r2SCAN run on ordered Hf0.5Ti0.5Ge2 [Amm2] finished: lattice constant a = 3.710 Å, lattice constant b = 3.723 Å, lattice constant c = 14.73 Å, density = 8.435 g/cm³, mean distance to the nearest neighbour = 2.636 Å, shortest distance from Ti to its first shell of neighbours = 2.697 Å
r2SCAN run on LaLuO3 [R-3] finished: lattice constant a = 5.890 Å, lattice constant c = 15.47 Å, density = 7.755 g/cm³, mean distance to the nearest neighbour = 2.236 Å
r2SCAN+D3(BJ) run on ZrS3 [P2_1/m], uniaxial strain ε = +1.5% along [100] finished: lattice constant a = 5.211 Å, lattice constant b = 3.626 Å, lattice constant c = 8.960 Å, density = 3.706 g/cm³, mean distance to the nearest neighbour = 2.330 Å, shortest distance from Zr to its first shell of neighbours = 2.600 Å; vs lab value: ZrS3 (P21/m): a = 5.111, b = 3.618, c = 8.973 Å (powder XRD at room temperature, on the paper's own axes); unstrained ZrS3 (monoclinic, P21/m): density = 3.66 g/cm³ (298 K)
r2SCAN run on SnCs2BrCl3I2 [Fmm2] finished: lattice constant a = 10.55 Å, lattice constant b = 11.29 Å, lattice constant c = 11.42 Å, density = 4.024 g/cm³, mean distance to the nearest neighbour = 2.885 Å, shortest distance from Cs to its first shell of neighbours = 3.871 Å
r2SCAN run on AuSiAs [R3m] finished: lattice constant a = 3.648 Å, lattice constant c = 17.68 Å, density = 7.334 g/cm³, mean distance to the nearest neighbour = 2.333 Å, shortest distance from Au to its first shell of neighbours = 2.314 Å, longest distance from Au to its first shell of neighbours = 2.488 Å
r2SCAN run on AuAg2 [I4/mmm] finished: lattice constant a = 2.900 Å, lattice constant c = 12.37 Å, density = 13.18 g/cm³, mean distance to the nearest neighbour = 2.899 Å, shortest distance from Au to its first shell of neighbours = 2.900 Å, longest distance from Au to its first shell of neighbours = 2.912 Å
r2SCAN+rVV10 run on PtSnTiSe6 [P312], under an applied pressure of 6 GPa finished: lattice constant a = 6.289 Å, lattice constant c = 5.566 Å, density = 7.278 g/cm³, mean distance to the nearest neighbour = 2.531 Å, shortest distance from Sn to its first shell of neighbours = 2.648 Å, longest distance from Sn to its first shell of neighbours = 2.648 Å
r2SCAN run on Föppl-structure LiO, +1.6% equibiaxial strain in (0001) finished: lattice constant a = 3.155 Å, lattice constant c = 7.565 Å, density = 2.337 g/cm³, mean distance to the nearest neighbour = 1.798 Å, shortest distance from O to its first shell of neighbours = 1.538 Å, longest distance from O to its first shell of neighbours = 1.538 Å; vs lab value: unstrained LiO (P63/mmc): density = 2.26 g/cm³; unstrained LiO (P63/mmc): a = 3.164, c = 7.724 Å (diffraction)
r2SCAN run on ZrGe [Cmcm], +3% biaxial strain in the (001) plane finished: lattice constant a = 3.944 Å, lattice constant b = 10.45 Å, lattice constant c = 3.775 Å, density = 6.996 g/cm³, mean distance to the nearest neighbour = 2.717 Å, shortest distance from Zr to its first shell of neighbours = 2.788 Å
r2SCAN run on zinc-blende CdS, uniaxial strain ε = +2.4% along [111] finished: lattice constant a = 5.896 Å, density = 4.684 g/cm³, mean distance to the nearest neighbour = 2.551 Å, shortest distance from S to its first shell of neighbours = 2.551 Å, longest distance from S to its first shell of neighbours = 2.561 Å, mean transverse strain = -0.741 %; vs lab value: unstrained CdS (cubic, F-43m): density = 4.82 g/cm³; unstrained CdS (zincblende, F-43m): a = 5.82 Å (300 K)
PBEsol run on In2AlGaSe4 [P1], -1.6% biaxial strain in the (001) plane finished: lattice constant a = 6.067 Å, lattice constant b = 6.179 Å, lattice constant c = 6.897 Å, density = 5.265 g/cm³, mean distance to the nearest neighbour = 2.560 Å, shortest distance from Ga to its first shell of neighbours = 2.409 Å
r2SCAN run on L12 Ru3Nb, -1.6% equibiaxial strain in (111) finished: lattice constant a = 3.844 Å, density = 11.59 g/cm³, mean distance to the nearest neighbour = 2.694 Å, shortest distance from Nb to its first shell of neighbours = 2.694 Å, longest distance from Nb to its first shell of neighbours = 2.742 Å, strain normal to the (111) plane = 1.029 %
r2SCAN run on Hf2Sn [Cmmm], +1% biaxial strain in the (100) plane finished: lattice constant a = 4.423 Å, lattice constant b = 14.31 Å, lattice constant c = 4.115 Å, density = 12.13 g/cm³, mean distance to the nearest neighbour = 3.025 Å, shortest distance from Hf to its first shell of neighbours = 3.021 Å
r2SCAN run on LaHS2 [P21/m] finished: lattice constant a = 5.568 Å, lattice constant b = 4.489 Å, lattice constant c = 7.575 Å, density = 3.779 g/cm³, mean distance to the nearest neighbour = 2.109 Å, β of the conventional cell = 108.7 °
r2SCAN run on LaSe2 [Immm] finished: lattice constant a = 4.359 Å, lattice constant b = 5.879 Å, lattice constant c = 13.96 Å, density = 5.510 g/cm³, mean distance to the nearest neighbour = 2.758 Å, shortest distance from La to its first shell of neighbours = 2.946 Å
r2SCAN run on SnGe2Si5 [Pmm2], -1.2% biaxial strain in the (100) plane finished: lattice constant a = 4.002 Å, lattice constant b = 3.935 Å, lattice constant c = 11.16 Å, density = 3.820 g/cm³, mean distance to the nearest neighbour = 2.403 Å, shortest distance from Ge to its first shell of neighbours = 2.395 Å
r2SCAN run on In6NP4As [R3], -2% equibiaxial strain in (0001) finished: lattice constant a = 6.925 Å, lattice constant c = 20.27 Å, density = 5.335 g/cm³, mean distance to the nearest neighbour = 2.381 Å, shortest distance from P to its first shell of neighbours = 2.489 Å, longest distance from P to its first shell of neighbours = 2.566 Å
r2SCAN run on Zn3Ni2Zr [P6/mmm] finished: lattice constant a = 4.877 Å, lattice constant c = 4.073 Å, density = 8.011 g/cm³, mean distance to the nearest neighbour = 2.514 Å
r2SCAN run on PbFrF3 [Pm-3m] finished: lattice constant a = 4.854 Å, density = 7.073 g/cm³, mean distance to the nearest neighbour = 2.628 Å, mean distance from Fr to its 12 nearest neighbours = 3.432 Å
r2SCAN run on Rb4HCl3 [Cmmm], under an applied pressure of 2 GPa finished: lattice constant a = 8.905 Å, lattice constant b = 12.57 Å, lattice constant c = 4.443 Å, density = 3.000 g/cm³, mean distance to the nearest neighbour = 3.087 Å, shortest distance from H to its first shell of neighbours = 3.022 Å
r2SCAN run on CsZnBiF6 [P312] finished: lattice constant a = 5.851 Å, lattice constant c = 6.356 Å, density = 4.593 g/cm³, mean distance to the nearest neighbour = 2.180 Å, shortest distance from Zn to its first shell of neighbours = 2.045 Å, longest distance from Zn to its first shell of neighbours = 2.045 Å
r2SCAN run on AgPd2W [P4/mmm], -0.75% equibiaxial strain in (001) finished: lattice constant a = 2.776 Å, lattice constant c = 8.016 Å, density = 13.56 g/cm³, mean distance to the nearest neighbour = 2.740 Å, shortest distance from Ag to its first shell of neighbours = 2.776 Å, longest distance from Ag to its first shell of neighbours = 2.884 Å
r2SCAN run on ordered Ba0.5Sr0.5ZnSi0.5Sn0.5 [P3m1] finished: lattice constant a = 4.480 Å, lattice constant c = 9.568 Å, density = 5.018 g/cm³, mean distance to the nearest neighbour = 2.871 Å
r2SCAN run on PtSbSe [Pmn2_1] finished: lattice constant a = 4.076 Å, lattice constant b = 5.247 Å, lattice constant c = 6.347 Å, density = 9.684 g/cm³, mean distance to the nearest neighbour = 2.617 Å
HSE06 run on KNaZnO2 [C2/c] finished: lattice constant a = 7.010 Å, lattice constant b = 9.689 Å, lattice constant c = 5.521 Å, density = 3.499 g/cm³, mean distance to the nearest neighbour = 2.189 Å, β of the conventional cell = 126.2 °
HSE06 run on AlAgSe2 [P3m1], uniaxial strain ε = +1% along [1-100] finished: lattice constant a = 3.745 Å, lattice constant c = 7.131 Å, density = 5.652 g/cm³, mean distance to the nearest neighbour = 2.546 Å, shortest distance from Se to its first shell of neighbours = 2.515 Å, longest distance from Se to its first shell of neighbours = 2.819 Å; vs lab value: unstrained AlAgSe2 (chalcopyrite, I-42d): density = 5.07 g/cm³ (X-ray)
r2SCAN run on AlBNP [Pmc2_1], +2% equibiaxial strain in (001) finished: lattice constant a = 3.288 Å, lattice constant b = 5.828 Å, lattice constant c = 4.959 Å, density = 2.893 g/cm³, mean distance to the nearest neighbour = 1.791 Å, shortest distance from P to its first shell of neighbours = 2.060 Å
r2SCAN run on Zn2MgSrGe2 [P-3m1], -2.4% equibiaxial strain in (0001) finished: lattice constant a = 4.168 Å, lattice constant c = 8.050 Å, density = 5.318 g/cm³, mean distance to the nearest neighbour = 2.634 Å, shortest distance from Zn to its first shell of neighbours = 2.427 Å, longest distance from Zn to its first shell of neighbours = 2.427 Å
r2SCAN run on Co4Ni [I4/m] finished: lattice constant a = 5.497 Å, lattice constant c = 3.539 Å, density = 9.143 g/cm³, mean distance to the nearest neighbour = 2.453 Å, mean distance from Ni to its 12 nearest neighbours = 2.472 Å
r2SCAN run on ordered Ge0.2Si0.8 [C2/m] finished: lattice constant a = 12.85 Å, lattice constant b = 3.876 Å, lattice constant c = 9.491 Å, density = 2.986 g/cm³, mean distance to the nearest neighbour = 2.360 Å, β of the conventional cell = 119.5 °
PBEsol run on Al2RuCo2 [C2/m] finished: lattice constant a = 4.693 Å, lattice constant b = 2.700 Å, lattice constant c = 9.985 Å, density = 7.257 g/cm³, mean distance to the nearest neighbour = 2.480 Å, mean distance from Ru to its 12 nearest neighbours = 2.646 Å
HSE06 run on AlSc2N3 [Immm], uniaxial strain ε = +3.6% along [010] finished: lattice constant a = 3.043 Å, lattice constant b = 4.593 Å, lattice constant c = 9.111 Å, density = 4.145 g/cm³, mean distance to the nearest neighbour = 2.112 Å, shortest distance from Al to its first shell of neighbours = 2.073 Å